DFT results

| Formula | Symmetry | Case | expt. | Functional | Remark | Result |
|---|---|---|---|---|---|---|
| ordered Mg0.5Zn0.5S0.75Te0.25 | P3m1 | neutral interstitial F atom (F_i), 32-atom supercell | - | MS-B86bl | doubtful: the moment doesn't fit the electron count, so bands are partly filled on this k-mesh | net spin magnetization integrated over the cell 0.556 μB; highest spin moment of any atom 0.121 μB |
| MAX-phase Ta2GaC | - | vanadium incorporated on the Ta sublattice, on 1 of 16 sublattice sites | - | HSE | - | energy of substitution 0.21 eV |
| Pd3Si4 | C2/m | - | - | LDA (VWN) | - | near-Fermi-level density of states (DOS, window half-width ≈ 0.4 eV) 0.333 states/eV per atom |
| chalcopyrite MgSiAs2 | I-42d | - | optical gap = 1.83 eV (at an unstated temperature) | rev-vdW-DF2 | - | calculated max. energy gap near E_F 1.190 eV; calculated energy of the lowest unoccupied state relative to the highest occupied state 1.190 eV |
| ordered Cd0.25Zn0.75Se | Amm2 | Sb incorporated on the Se sublattice (Sb_Se) (next to 2 Cd and 2 Zn), on 1 of 16 sublattice sites | - | LDA | doubtful: the moment doesn't fit the electron count, so bands are partly filled on this k-mesh | net spin magnetization integrated over the cell 0.657 μB; highest spin moment of any atom 0.326 μB |
| Cd4HgO5 | C2/m | S substituting for O (next to 6 Cd), 1 in 15 | - | r²SCAN | - | near-Fermi-level density of states (DOS, window half-width ≈ 0.4 eV) 0.273 states/eV per atom |
| MnPdAl2 | P4/mmm | - | - | r²SCAN | - | unit-cell parameter a 2.887 Å; length of lattice vector c 6.738 Å |
| InGa4Bi(11-20) surface | P6/mmm | t_film = 4.7 Å | - | vdW-DF3-opt2 | doubtful | near-Fermi-level density of states (DOS, window half-width ≈ 0.2 eV) 0.419 states/eV per atom |
| Ga3NP2(100) surface | I-4m2 | t_film = 3.6 Å | - | HSEsol | - | optical absorption of the free-standing film at λ = 589 nm 0.361 %; optical absorption of the free-standing film at λ = 193 nm 10.49 % |
| ordered Ga0.5Al0.5P0.75As0.25 | Pm | neutral native Ga interstitial (Ga_i), 32-atom supercell | - | TM | - | calculated max. energy gap near E_F 0.670 eV; calculated energy of the lowest unoccupied state relative to the highest occupied state 0.000 eV |
| Li2NbF6(10-10) surface | P-31m | t_film = 8.6 Å | - | r²SCAN | - | surface energy γ 0.36 J m⁻² |
| TaW2S6 | Cm | freestanding sheet, 1-layer-thick film | - | HSE06+D3(BJ) | doubtful: it includes the strain energy of another functional's geometry | ΔH_f -0.93 eV per atom |
| La3Zn2 | I4/mmm | (001) surface, 9.5 Å film | - | r²SCAN | - | near-Fermi-level density of states (DOS, window half-width ≈ 0.2 eV) 0.930 states/eV per atom |
| β-W-type Nb3In | - | - | - | HSE03 | - | near-Fermi-level density of states (DOS, window half-width ≈ 0.4 eV) 1.127 states/eV per atom |
| Sr2FeAlO6 | P4/mmm | Zn incorporated on the Al sublattice (Zn_Al), on 1 of 4 sublattice sites | - | r²SCAN | - | unit-cell parameter a 3.814 Å; length of lattice vector c 7.677 Å; average bond length at the dopant site (6 nearest neighbors) 2.031 Å; volume change per atom 1.958 % |
| Ti3Rh2Pd | P4/mmm | (110) surface, 8.2 Å film | - | rMS-RPBEl | - | near-Fermi-level density of states (DOS, window half-width ≈ 0.2 eV) 1.094 states/eV per atom |
| MnRhTe | - | (110) thin film, around 11 Å in thickness, indices relative to the ordered structure's axes, outermost Mn exchanged for Ni | - | r²SCAN | - | net spin moment 0.81 μ_B/atom |
| Sb6Se4Te5 | P-1 | neutral Se-site vacancy (V_Se) (6-fold site), 30-atom simulation cell, with respect to the elemental phases | - | rVV10 | - | E_form 1.72 eV |
| Zr5Te4 | I4/m | N incorporated on the Te sublattice (N_Te), on 1 of 12 sublattice sites | - | r²SCAN | - | near-Fermi-level density of states (DOS, window half-width ≈ 0.4 eV) 0.618 states/eV per atom |
| VSnPt2Se8 | C2/m | - | - | LDA | - | near-Fermi-level density of states (DOS, window half-width ≈ 0.4 eV) 0.480 states/eV per atom; highest spin moment of any atom 1.379 μB |
| SrCaNb2O6 | I-42m | - | - | r²SCAN | - | atomic volume 12.7 Å3/atom |
| strontium gallate (SrGa2O4) | Fd-3m | - | - | MACE-MPA-0 (machine-learned potential) | - | VRH shear modulus G 28.90 GPa; Young's modulus (Voigt–Reuss–Hill average) 80.38 GPa; elastic tensor component C11 133.1 GPa; elastic tensor component C12 117.2 GPa; elastic tensor component C44 63.09 GPa; maximum phonon frequency at Γ (simulation cell) 654.8 1/cm |
| AlCl3 | R-3 | - | - | r2SCAN+D3(BJ) | - | conduction-band effective mass 1.24 m_0 |
| WC-type zirconium monotelluride | - | - | - | r²SCAN | - | elastic tensor component C33 200.2 GPa; elastic tensor component C44 102.9 GPa; ν (Hill average) 0.252; longitudinal wave velocity of the polycrystalline aggregate 4.889 km/s; transverse acoustic velocity v_T in polycrystalline form 2.816 km/s; Debye temperature Θ_D from the average sound velocity 321.5 K |